Computed values

PBE predicts that sinoite (disilicon dinitride oxide) (uniaxial ε_[010] = +3%, ε⊥ = 0) has a min. optical phonon freq. at Γ (imag. as negative) of 170.0 cm-1, a ⟨ε∞⟩ of 3.368 and a n_avg (long-wavelength limit, mean over directions) of 1.835. In experiments on unstrained Si2N2O (Cmc21), the refractive index is 1.855 (at 589 nm, middle principal value). PBE predicts that K3AgCr2O8 (P-3m1) has a min. optical phonon freq. at Γ (imag. as negative) of 14.16 cm-1. PBEsol predicts that MnFe (#123) ((100) in-plane biaxial strain of -4.5%, no out-of-plane cell relaxation) (remark: doubtful) has a min. optical phonon freq. at Γ (imag. as negative) of 201.4 cm-1. rVV10 gives ordered GeTe0.5Se0.5 (#26) (under biaxial strain of +1.2% in the (001) plane) a min. optical phonon freq. at Γ (imag. as negative) of 17.52 cm-1. PBEsol gives KH2PO3S (#8) (under biaxial strain of +0.5% in the (010) plane) a min. optical phonon freq. at Γ (imag. as negative) of 80.92 cm-1, a ⟨ε∞⟩ of 2.784 and a n_avg (long-wavelength limit, mean over directions) of 1.669. PBEsol gives PtCdS2 (#123) a min. optical phonon freq. at Γ (imag. as negative) of 46.62 cm-1. rigid-ion Morse (force field) gives 2H-CuAlO2 (P63/mmc) a min. optical phonon freq. at Γ (imag. as negative) of -83.13 cm-1. MACE-MPA-0 (machine-learned potential) predicts that Hf2Ti2TaN5 (#44) has a min. optical phonon freq. at Γ (imag. as negative) of 46.47 cm-1.